We ran GGA-PBEsol on Li$_2$CuSb (#216) and found that its volume is 15.2 Å³/atom.
When LiSrSbS$_3$ (#14) is calculated with r²SCAN, the volume is 24.7 Å³/atom. When it is measured, the volume is 24.18 Å³/atom (296 K, diffraction).
We ran r²SCAN on K$_4$CdAs$_2$ (#166) and found that its volume is 38.4 Å³/atom. Experiment gives it a volume of 38.42 Å³/atom (diffraction).
We ran r²SCAN on Pd$_{16}$B$_3$ (#15) and found that its volume is 13.9 Å³/atom.